formula, symmetry, system, method, volume per atom [Å^3/atom], observed
Mo₂W₂S₇Se, "Pm, no. 6", -, GFN1-xTB (tight binding), 17.5, -
Al₄Ga₄P₃As₅, "Pm, no. 6", -1.6% uniaxial strain along [010], GFN1-xTB (tight binding), 22.1, -
ordered Mg₀.₅Zn₀.₅O, "C2/m, no. 12", +2% uniaxial strain along [010], PBEsol, 9.6, -
pyrite-type palladium diarsenide, -, -, PBEsol, 17.9, volume = 17.87 Å³/atom (diffraction)
Ti₂NbZrSi₄, "Pmm2, no. 25", -, PBEsol, 15.3, -
lead zirconate titanate 50/50, "P4mm, no. 99", -, PBE, 14.1, -
InAgAsCl, "P3m1, no. 156", -1% biaxial strain in the (0001) plane, BLYP, 30.9, -
BiCd₂Ba₂AsF₂, "P4mm, no. 99", +1% biaxial strain in the (001) plane, PET-MAD-S 1.6+D3(BJ) (machine-learned potential), 24.8, -